Compound & Symmetry & System & Theory & Remark & Result & experiment \\
\hline
1T-ferrous iodide & - & - & rVV10 & - & N(E) within ~0.2 eV of E_F 1.141 states/eV per atom; avg. Fermi velocity v_F 0.984 10⁵ m/s; spin polarisation near the Fermi level -97.54 %; largest on-site spin moment 3.381 μB & ordered moment 3.7 μB (CdI2 type, for Fe) \\
Pt₃Zn & - & (111)-oriented film, thickness: approx. 9 Å & WC & - & N(E) within ~0.2 eV of E_F 0.951 states/eV per atom & - \\
MnBi2Te4 & R-3m & neutral Te vacancy (3-fold site), under +3% of biaxial strain in the (0001) plane, 28-atom cell & LDA & - & calculated maximum gap around the Fermi energy 0.232 eV; calculated gap between the highest occupied and lowest unoccupied levels 0.232 eV & undoped MnBi2Te4 (R-3m): band gap 0.17 eV (single crystal, 30 K, infrared interband onset) \\
ZrSeTe & P3m1 & atomically thin sheet, 2 monolayers & LDA & - & N(E) within ~0.2 eV of E_F 0.261 states/eV per atom & - \\
Al₂NP & P3m1 & Cd at the Al position (4-fold site), 5.56% Cd substitution & r2SCAN0 & doubtful & total magnetization of the cell 0.003 μB; largest on-site spin moment 0.001 μB & - \\
germanium(II) iodide & - & atomically thin sheet & PBE & - & E_vac − E_VBM 5.73 eV & - \\
Ir2PtNiSi4 & Pm & - & PBE & - & unit-cell parameter a 5.377 angstrom; lattice parameter b 3.513 angstrom; unit-cell edge length c 6.016 angstrom & - \\
Pb₂SiGeO₈ & Pm & - & AM05 & - & calculated electronic band gap 0.30 eV & - \\
1T-niobium disulphide & P3̄m1 & at a (0001) biaxial strain of +1% & LDA & - & N(E) within ~0.4 eV of E_F 0.518 states/eV per atom & - \\
M'-type yttrium orthotantalate & - & (010)-oriented surface, 10.8-Å-thick slab & PBEsol & - & electron affinity χ 3.49 eV & - \\
WN2 & P-6m2 & - & r2SCAN & - & C44 231.2 GPa; Hill-averaged Poisson ratio 0.236; longitudinal sound velocity v_l (polycrystalline) 7.527 km s⁻¹; S-wave velocity of the polycrystalline material 4.427 km s⁻¹; Debye temperature from elastic constants 689.4 K & - \\
Mg₂SnS₃ & Immm & (010)-oriented surface, 8.2-Å-thick slab & PBEsol & - & E_vac − E_VBM 4.41 eV & - \\
Mg3Si2GeP6 & P31m & - & revPBE+D3(BJ) & doubtful: the average over energy may be far from the value at the Fermi level itself, and can even change the other way & N(E) within ~0.4 eV of E_F 0.210 states/eV per atom & - \\
Mg5CdO6 & C2/m & neutral Mg vacancy (site 2 of 3), 24-atom cell & RPBE & - & calculated maximum gap around the Fermi energy 3.185 eV; calculated gap between the highest occupied and lowest unoccupied levels 0.000 eV & - \\
MoReS₂Te₂ & Imm2 & neutral S vacancy defect (next to 2 Mo and 1 Re), supercell size: 24 atoms, reference: pure elements & AM05 & doubtful: it includes the strain energy of another functional's geometry & defect formation energy 4.09 eV & - \\
monoclinic zirconium oxide & - & neutral Zr self-interstitial, zirconium-rich, 24 atoms/cell & PBE & - & defect formation energy 4.20 eV & - \\
barium sulphide & - & (110)-oriented film, thickness: approx. 11 Å & PBEsol & - & electron affinity χ 2.16 eV & - \\
GaAlN₂ & Cm & neutral Ga vacancy defect (site 1 of 3), supercell size: 24 atoms, reference: pure elements & SevenNet-l3i5 (machine-learned potential) & - & defect formation energy 7.21 eV & - \\
AuCu2I3 & P3m1 & neutral I vacancy (site 3 of 6), 36-atom cell & LDA & doubtful & total magnetization of the cell 0.004 μB; largest on-site spin moment 0.000 μB & - \\
strontium dihydride & Fm3̄m & neutral H vacancy defect, supercell size: 24 atoms & r2SCAN & doubtful: the moment doesn't fit the electron count, so bands are partly filled on this k-mesh & total magnetization of the cell 0.760 μB; largest on-site spin moment 0.021 μB & - \\
metallic rhodium & - & (111)-oriented film, around 11 angstroms thick, outermost rhodium swapped out for cobalt & PBEsol & - & calculated electronic band gap 0.00 eV & - \\
CaCu5-type SrCu₅ & P6/mmm & - & PET-OMAD-S (machine-learned potential) & - & formation enthalpy -0.04 eV per atom & - \\
zirconium & - & (101̄1)-oriented film, around 10 angstroms thick, outermost zirconium swapped out for yttrium & PBE & - & average nearest-neighbor distance ⟨d_NN⟩ 3.128 angstrom; thickness d from the bottommost to the topmost atom 8.143 angstrom; first-neighbor distance from a substitutional site to the film's host atoms 3.249 angstrom & - \\
TiSiN2O & P21 & - & PBE & - & Debye temperature from elastic constants 565.2 K & - \\
tantalum monocarbide & - & (001)-oriented film, around 9 angstroms thick, outermost tantalum swapped out for zirconium & LDA & - & work function φ 3.51 eV & - \\
iron mononitride & I4̄m2 & Se at the N position, 6.25% Se-doped, under +2.4% (001) epitaxial strain & LDA & - & N(E) within ~0.4 eV of E_F 0.651 states/eV per atom & - \\
Ge₂SnSiO₈ & P1̄ & - & PBE & - & compression modulus 209 GPa & - \\
Mg₃CdO₄ & Pm3̄m & - & PET-OMat-S (machine-learned potential) & - & ΔE_mix vs. Fm3̄m MgO and Fm3̄m CdO 127.3 meV/atom & - \\
Mo₄GaS₈ & F4̄3m & - & r2SCAN+D3(BJ)-ATM & - & largest on-site spin moment 0.166 μB & - \\
InGaN2 & - & (11-20) film, about 8 Å thick (on the ordered crystal's own axes), with Sc for the outermost In & PBEsol & - & average nearest-neighbor distance ⟨d_NN⟩ 1.956 angstrom; thickness d from the bottommost to the topmost atom 6.879 angstrom; first-neighbor distance from a substitutional site to the film's host atoms 1.993 angstrom & - \\
A15 V3Si & Pm-3n & neutral Si vacancy, 32-atom cell & r2SCAN & doubtful: the average over energy may be far from the value at the Fermi level itself, and can even change the other way & N(E) within ~0.4 eV of E_F 1.159 states/eV per atom & - \\
Be3CdO4 & Amm2 & - & PBEsol & - & unit-cell parameter a 2.804 angstrom; lattice parameter b 6.908 angstrom; unit-cell edge length c 7.746 angstrom; ρ 4.503 g cm⁻³; average nearest-neighbor distance ⟨d_NN⟩ 1.672 angstrom; average distance between Cd and its 4 nearest neighbours 2.107 angstrom & - \\